Simulation summary

Calculations on CPbSSi [R3m] (at a pressure of 2 GPa) with HSE06@PBE yield a calculated smallest valence-to-conduction band gap at the same k-point of 1.339 eV.
Calculations on Al$_{3}$InO$_{6}$ [R3] (biaxially strained by +2% in the (0001) plane) with DFT (LDA) yield an average volume per atom of 9.5 Å³/atom.
With DFT-PBEsol, we obtain for AlInN$_{2}$ [R$\bar{3}$m] an average volume per atom of 10.6 Å³/atom.
Calculations on GaInSe$_{2}$ [R3m] with PBE+D3(BJ) yield an elastic stiffness c13 of 11.94 GPa, an elastic stiffness c33 of 35.99 GPa and an elastic stiffness c44 of 11.23 GPa.
With PET-OMat-S (machine-learned potential), we obtain for GeSi [P$\bar{6}$m2] (uniaxial strain ∥ [11$\bar{2}$0]: -1.6%) an E$_{strained}$ − E$_{unstrained}$ of 2.455 meV/atom and a stress along the uniaxial loading direction (positive for tension) of -2.204 GPa.
Calculations on CuNb$_{3}$ [Pm$\bar{3}$m] with DFT-PBEsol yield a mean density of states in a window of roughly ±0.2 eV centred on E$_{F}$ of 1.220 states/eV per atom and an avg. Fermi velocity v$_{F}$ of 3.844 10⁵ m/s.
In experiments on GaN (2H, P63mc), the band gap is 3.4 eV. With HSE06@PBE, we obtain for GaN [P63/mmc] a calculated smallest valence-to-conduction band gap at the same k-point of 2.718 eV.
With DFT-r2SCAN, we obtain for AgNaSc$_{2}$Se$_{2}$Te$_{2}$ [P4/mmm] ([110], [001] shear strain component = +5.4%) a ⟨d$_{NN}$⟩ of 2.859 Å, a minimum distance from Sc to its nearest neighbors of 2.859 Å and a longest Sc–X distance (X = first-shell neighbor) of 2.939 Å.
With vdW-DF-C09, we obtain for CoSe [P6$_{3}$/mmc] a mean density of states in a window of roughly ±0.2 eV centred on E$_{F}$ of 1.052 states/eV per atom and an avg. Fermi velocity v$_{F}$ of 3.011 10⁵ m/s.
With DFT-PBEsol, we obtain for CN$_{2}$SeSr$_{6}$ [P4/mmm] an average volume per atom of 24.8 Å³/atom.
With DFT-PBEsol, we obtain for HfZr2NbO8 [P2/m] a density ρ of 7.607 g/cm^3, a ⟨d$_{NN}$⟩ of 2.158 Å, a cell length a of 6.142 Å, a cell parameter along the b axis of 3.561 Å, a c-axis lattice parameter of 6.154 Å and a conventional-cell β of 109.3 deg.
With PBE+D3(BJ), we obtain for HfS$_{4}$V [P$\bar{6}$m2] (biaxially strained by +1.6% in the (0001) plane) a net magnetization of 0.13 μB per atom.
With DFT-r2SCAN, we obtain for HfN$_{5}$Ti$_{4}$ [I4/m] (with the lattice vectors of HfZr$_{4}$N$_{5}$) a mean density of states in a window of roughly ±0.2 eV centred on E$_{F}$ of 0.561 states/eV per atom.
With DFT-PBE, we obtain for N$_{3}$Ta$_{5}$Ti [Cm] a mean density of states in a window of roughly ±0.2 eV centred on E$_{F}$ of 0.318 states/eV per atom.
Measurements on FLi (NaCl structure, Fm-3m) at ambient pressure find a band gap of 13.6 eV. With DFT (LDA), we obtain for B1 FLi (at a pressure of 2.5 GPa) a calculated VBM–CBM gap of 9.42 eV.
Calculations on BBa$_{3}$O$_{3}$P [P6$_{3}$/mmc] with HSE06@PBE yield a calculated VBM–CBM gap of 2.17 eV.
Calculations on Cu$_{2}$GeO$_{4}$ [I$\bar{4}$2m] with DFT-r2SCAN yield an average volume per atom of 11.6 Å³/atom.
With DFT-PBE, we obtain for SmLa [P4/mmm] a calculated VBM–CBM gap of 0.00 eV.
Calculations on CoNi$_{3}$PdPt$_{3}$ [Pmm2] with DFT-PBE yield a density ρ of 14.33 g/cm^3, a ⟨d$_{NN}$⟩ of 2.605 Å, a cell length a of 3.761 Å, a cell parameter along the b axis of 3.814 Å, a c-axis lattice parameter of 7.485 Å and a mean distance between the palladium site and the 12 closest atoms of 2.710 Å.
With DFT-PBE, we obtain for beta-O$_{2}$Pb (under uniaxial strain of +1.6% in the [110] direction, other dimensions fixed) (remark: doubtful) a lowest q = 0 optical phonon frequency ν$_{opt}$ (minus sign if imaginary) of 46.73 cm^-1.
Experiment gives unstrained PbS0.5Se0.5 (alloy, Fm-3m) a band gap of 0.33 eV (300 K). With DFT-r2SCAN, we obtain for Pb$_{2}$SSe [C2/m] (biaxially strained by +3% in the (001) plane) a calculated smallest valence-to-conduction band gap at the same k-point of 0.774 eV.
With MACE-MPA-0 (machine-learned potential), we obtain for Al$_{2}$GaInO$_{6}$ [Cm] (uniaxial strain ∥ [100]: -2%) an E$_{strained}$ − E$_{unstrained}$ of 2.113 meV/atom and a stress along the uniaxial loading direction (positive for tension) of -2.978 GPa.
Calculations on KS$_{3}$Ta [R3m] (at a pressure of 6 GPa) with DFT-r2SCAN yield an average volume per atom of 21.6 Å³/atom.
Calculations on AlIn$_{2}$Sb$_{3}$ [I$\bar{4}$m2] (biaxially strained by -0.5% in the (001) plane) with HSE06@PBE yield a calculated VBM–CBM gap of 0.78 eV.